Calculated properties

- hexagonal RuAl [P-6m2, hexagonal]: r²SCAN formation energy -0.51 eV/atom; vs observed: RuAl (Pm-3m): formation enthalpy = -120 kJ/mol
- rock-salt HfC [Fm-3m], at 8 GPa: PBEsol B_0 287 GPa; vs observed: HfC (Fm-3m) at ambient pressure: bulk modulus = 242 GPa (room-temperature experiment of Brown et al. 1966)
- L11 NiCu: PBEsol mean atomic volume 10.8 Å^3/atom
- hexagonal TaReMoP3 [P-6, hexagonal]: PET-OMAD-S (machine-learned potential) formation energy -0.69 eV/atom